Computed values

Zr2CuAl (P4/mmm) / SevenNet-l3i5 (machine-learned potential) / C44 52.82 GPa / polycrystalline Poisson's ratio ν (Hill average) 0.364 / polycrystalline P-wave velocity 4.859 km s⁻¹ / isotropic aggregate V_S 2.244 km s⁻¹ / θ_D from the mean sound velocity 284.5 K
Mn3Sn (Pm-3n) / DFT-HSE06 (remark: not the ground state) / C44 23.55 GPa / largest atomic spin magnetic moment 4.245 Bohr magnetons / polycrystalline Poisson's ratio ν (Hill average) 0.270 / polycrystalline P-wave velocity 4.060 km s⁻¹ / isotropic aggregate V_S 2.279 km s⁻¹ / θ_D from the mean sound velocity 285.3 K; vs measured: Mn3Sn (hexagonal, AB-stacked breathing kagome, P63/mmc): ordered moment = 3 μB (for Mn, neutron diffraction)